First-principles data

| Crystal | Space group | Case | Method | Remark | top zone-centre optical mode [cm-1] | measured |
|---|---|---|---|---|---|---|
| SeO2 | Pmc21 | +3% uniaxial strain along [010] | r2SCAN+D3(BJ) | without LO-TO splitting | 931 | - |
| SbSnZn₄ | P4/mmm, #123 | - | DFT-HSE06 | without LO-TO splitting | 165 | - |
| Cs₂H₆InNa | Fm3̄m, #225 | - | r2SCAN+D3(BJ) | without LO-TO splitting | 1362 | - |
| Al₂N₃Sc | I4̄m2, #119 | under 10 GPa | DFT-r2SCAN | without LO-TO splitting | 805 | - |
| CdMgP₄Si₂ | I4̄, #82 | - | PET-MAD-S 1.6 (machine-learned potential) | without LO-TO splitting | 469 | - |
| Mg5Pd | P4/mmm | - | DFT (LDA) | without LO-TO splitting | 281 | - |
| Rh₃Sn | I4/mmm, #139 | -3% biaxial strain in (100), no Poisson relaxation | DFT-PBEsol | without LO-TO splitting | 265 | - |
| WC-type molybdenum mononitride | - | +2.4% shear deformation between [112̄0] and [0001] | DFT-HSE06 | without LO-TO splitting | 548 | - |
| Cl₆Cs₂NaRh | P3̄m1, #164 | - | DFT-PBEsol | without LO-TO splitting | 317 | - |
| delafossite silver indium oxide | R3̄m, #166 | +1.2% uniaxial strain parallel to [11̄00] | DFT-HSE06 | without LO-TO splitting | 614 | unstrained AgInO2 (3-layer polytype, R-3m): highest zone-centre phonon 614 cm⁻¹ (powder, Raman) |
| tetragonal double perovskite barium yttrium tantalate | - | - | DFT-PBEsol | without LO-TO splitting | 802 | - |
| Br₆Cs₂HgSn | R3̄, #148 | - | DFT-r2SCAN | doubtful; without LO-TO splitting | 145 | - |